MACE-MPA-0 (machine-learned potential) predicts that VRu₅ZrN₇ in R3m (remark: without LO-TO splitting) has a highest phonon wavenumber at q = 0 (without LO–TO splitting) of 473 cm⁻¹.

DD-PBE0 gives C₆H₅NSe₃ in P2₁/m (under 1 GPa pressure) a computed VBM–CBM gap of 1.5 eV.

TASK predicts that Ga₂Si₂O₇ in C2/m has a computed VBM–CBM gap of 5.8 eV.

r²SCAN+rVV10+SOC gives C₁₀H₁₄O₄Ni in P-1 a cell volume per atom of 9 Å3/atom.

vdW-DF-C09 gives Zn₄Pb₃Se₃Te₄ in R3m (remark: doubtful: it includes the strain energy of another functional's geometry) a formation enthalpy of -0.3 eV/atom.

DFT (LDA) gives CO₂ (carbon dioxide) in P4₂/mnm a lowest zone-center optical phonon frequency (negative if imaginary) of 114.2 cm⁻¹.

In experiments on unstrained Ag3Sn (Pmmn), the band gap is 0 eV (a metal, no gap). vdW-DF-C09 predicts that epsilon-Ag3Sn in Pmmn (+1% biaxial strain in the (100) plane) has a computed VBM–CBM gap of 0.0 eV.

SCAN+rVV10 gives Ba3V2O7 in I4/mmm (no spin) (remark: doubtful: it includes the strain energy of another functional's geometry) a total energy referenced to the ferromagnetically initialised calculation of 143.3 meV per V atom.

PBEsol+DMFT predicts that Co₂Pt in P-3m1 (biaxial ε_∥ = -1%, (0001) plane) has a largest long-lived d-shell local moment in the paramagnetic state of 0.963 μB, a largest instantaneous d-electron local moment of 1.686 μB and a QP mass enhancement of 2.387.

HSE06+D3(BJ) predicts that C₃H₁₂BN (trimethylamine borane) in R3m (remark: doubtful) has a hole effective mass (harmonic mean over directions) of 3.307 m0.

MN12-SX gives MgY₂SiO₆ in R-3 a CBM effective mass of 1.23 m0.

Experiment gives Fe (Im-3m) a saturation moment per atom of 2.22 μB (ground state). AM05 predicts that Fe (iron) in Fm-3m (remark: doubtful) has a total magnetic moment per atom of 0.3 μB per atom.

Experiment gives unstrained RhIn (Pm-3m) a volume of 16.32 Å³/atom (diffraction). MS-B86bl predicts that CsCl-type RhIn (uniaxial strain ε = +1.5% along [111]) has a cell volume per atom of 17 Å3/atom.

rVV10 predicts that SbI₃ (antimony triiodide) in P-31m (using the RuI₃ cell parameters) has a polycrystalline shear modulus in the Voigt-Reuss-Hill approximation of 20.45 GPa, a Young's modulus (Voigt–Reuss–Hill average) of 55.13 GPa, a single-crystal elastic constant C11 of 89.09 GPa, a single-crystal elastic constant C12 of 39.40 GPa and a single-crystal elastic constant C13 of 49.88 GPa.

N12 gives BaGa2PbO6 in R-3 (remark: doubtful) a hole effective mass (harmonic mean over directions) of 2.187 m0.

PET-OMat-S (machine-learned potential) gives YAgCuPb in F-43m (remark: without LO-TO splitting) a highest phonon wavenumber at q = 0 (without LO–TO splitting) of 144 cm⁻¹.